Simulation summary

With DFT-r2SCAN, we obtain for La3Y13 (space group Amm2) an energy of formation of 0.03 eV per atom.
Calculations on AcS4Tl2Y (space group P2/m) with r2SCAN+rVV10 shifted to the HSE06 gap yield a refractive index at 589 nm (along b) of 2.67, a refractive index at 589 nm (along a) of 2.67 and a refractive index at 589 nm (perpendicular to the ab plane) of 2.73.
With r2SCAN+rVV10, we obtain for C8H8N2Br2 (space group C2/m) an elastic constant (C11) of 24.7 GPa, an elastic constant (C12) of 9.8 GPa, an elastic constant (C13) of 9.9 GPa, an elastic constant (C22) of 14.7 GPa, an elastic constant (C23) of 2.9 GPa and an elastic constant (C33) of 31.7 GPa.
With DFT-r2SCAN, we obtain for Co6Sc3Si2 (space group Im-3m) a nearest neighbours (Co–Si) of 2.36 Å and a nearest neighbours (Sc–Co) of 2.66 Å.
With DFT-r2SCAN, we obtain for Al8Sc3Ti (space group R3m) a states at the Fermi level per eV per atom of its element (Sc 3d) of 0.74, a states at the Fermi level per eV per atom of its element (Ti 3d) of 1.12 and a states at the Fermi level per eV per atom of its element (Al 3p) of 0.13.
With DFT-r2SCAN, we obtain for MgRhAl3 (space group Pnma) a reflectance (450 nm) of 62 %, a reflectance (550 nm) of 64 %, a reflectance (633 nm) of 67 % and a reflectance (650 nm) of 67 %.
Calculations on AlAu6Sn (space group C2/m) with DFT-r2SCAN yield a reflectance (450 nm) of 65 %, a reflectance (550 nm) of 68 %, a reflectance (633 nm) of 72 % and a reflectance (650 nm) of 72 %.
With DFT-r2SCAN, we obtain for FeNNi2Rh (space group P4/mmm) an interband ε2 (0.5 eV) of 55, an interband ε2 (0.75 eV) of 37, an interband ε2 (1 eV) of 33, an interband ε2 (1.25 eV) of 30, an interband ε2 (1.5 eV) of 22 and an interband ε2 (2 eV) of 17.
Calculations on CoNiTh2 (space group P21/m) with DFT-r2SCAN yield a states at the Fermi level of 0.63 per eV per atom.
Calculations on Ba2F8In (space group P-1) with DFT-r2SCAN yield an electron density of states mass of 15 m_e, an effective density of conduction states at 300 K of 1.4e+21 per cm³, a distance to the next conduction band of its spin of 4.59 eV, a distance to the conduction bottom of the other spin of 4.64 eV, a hole mass of 6.8 m_e and a hole density of states mass of 9.6 m_e.
With r2SCAN+U, we obtain for Ba2Cu2F7 (space group P-1) a computed band gap of 0.25 eV.
Calculations on IrMg2Y (space group Pnma) with DFT-r2SCAN yield a volume of 21.3 Å³ per atom.
With DFT-r2SCAN, we obtain for K2Li2SSe (space group P4mm) a mean Bader charge (K) of 0.78 e, a mean Bader charge (Li) of 0.88 e, a mean Bader charge (Se) of -1.64 e and a mean Bader charge (S) of -1.67 e.
Calculations on LaPt2 (space group Cmcm) with DFT-r2SCAN (remark: metallic, and in good metals electrons carry most of the heat) yield a bulk over shear modulus of 3.65, a longitudinal sound speed of 3.60 km/s, a transverse sound speed of 1.61 km/s, a mean sound speed of 1.82 km/s, a Debye temperature of 196 K and a minimum lattice thermal conductivity of 0.50 W/(m K). As measured, LaPt2 (Fd-3m) has a Debye temperature of 236 K.
Calculations on BaCuIn3 (space group I4mm) with DFT-r2SCAN yield a unscreened plasma energy of free electrons of 5.35 eV, a least unscreened plasma energy over polarisations of 4.82 eV, a lowest plasmon of 10.73 eV, a plasmonic quality −ε1/ε2 at 633 nm of 0.37, a sunlight absorbed by an opaque piece of 38 % and a daylight through a 10 nm film of 28 %.
With DFT-r2SCAN, we obtain for Au2BaGa2Hf (space group P-6m2) a states at Fermi level with spin-orbit coupling of 0.51 per eV per atom.
With DFT-r2SCAN, we obtain for AsB2GeNb4 (space group P-6m2) a states at the Fermi level per eV per atom of its element (Nb 4d) of 0.59, a states at the Fermi level per eV per atom of its element (Ge 4s) of 0.015, a states at the Fermi level per eV per atom of its element (Ge 4p) of 0.34, a states at the Fermi level per eV per atom of its element (B 2p) of 0.078, a states at the Fermi level per eV per atom of its element (As 4s) of 0.009 and a states at the Fermi level per eV per atom of its element (As 4p) of 0.091.
Calculations on CaCs2F6Na (space group Fm-3m) with DFT-r2SCAN yield a magnetisation of 0.063 T and a spin polarisation at Fermi level of -100 %.
With DFT-r2SCAN, we obtain for F8HgLiZn2 (space group Cmmm) a nearest neighbours (Zn–F) of 1.99 Å, a nearest neighbours (Li–F) of 2.00 Å and a nearest neighbours (Hg–F) of 2.11 Å.
With r2SCAN+rVV10, we obtain for Cl6Cs2IrRb (space group Fm-3m) an energy above hull of 8 meV/atom, a cohesive energy of 3.53 eV/atom, a density of 4.07 g/cm³ and a formation energy with spin-orbit coupling of -1.749 eV/atom.
Calculations on Nb2Pd8Ti (space group C2/m) with DFT-r2SCAN yield a computed band gap of 0.00 eV.
With DFT-HSE06, we obtain for MnO2 (space group R-3m) a sizes of the largest moments within atomic spheres (Mn) of 2.70 μB. Experiment gives MnO2 (rutile, P42/mnm) an ordered moment of 2.34 μB (for Mn, neutron scattering).
Calculations on La4P5Th (space group I4/m) with r2SCAN+rVV10 yield a mean Bader charge (La) of 1.68 e, a mean Bader charge (Th) of 2.04 e and a mean Bader charge (P) of -1.75 e.
With DFT-r2SCAN, we obtain for O8Rh4Y (space group R-3m) a states at the Fermi level of 0.083 per eV per atom.